Computed values

ordered Mg0.5Cd0.5Ag in P4/mmm / LAK / computed band gap: 0.0 eV
NbTaTi in P3m1 / MACE-MPA-0 (machine-learned potential) / elastic constant C44: 28.96 GPa / Poisson's ratio (Hill average): 0.405 / longitudinal speed of sound in a polycrystal: 4.321 km/s / transverse speed of sound in a polycrystal: 1.730 km/s / elastic Debye temperature: 223.4 K [experiment: NbTaTi (alloy, Im-3m): Debye temperature 222 K (calorimetric, T³ term of normal-state heat capacity)]
USbS in I4/mmm / GGA-PBEsol / formation energy: -0.8 eV per atom
C8H12S4 in P-1, pressurized to 1.5 GPa / r²SCAN+D3(BJ) (remark: doubtful) / mean electron effective mass: 1.87 electron masses
BeHg3S2Se2 in Cmm2 / HSE / computed band gap: 1.0 eV
orthorhombic perovskite InBiO3 in Pna2_1, under uniaxial strain of -1.6% in the [010] direction / GGA-PBEsol / mean electron effective mass: 0.91 electron masses
VPtGe in P21/m / HSE / elastic Debye temperature: 358.3 K
Sr2CdPBi in Cmc2_1, same cell size and shape as Ca2CdPBi / HSE / computed smallest direct gap: 0.777 eV / median energy of the optical transitions: 3.821 eV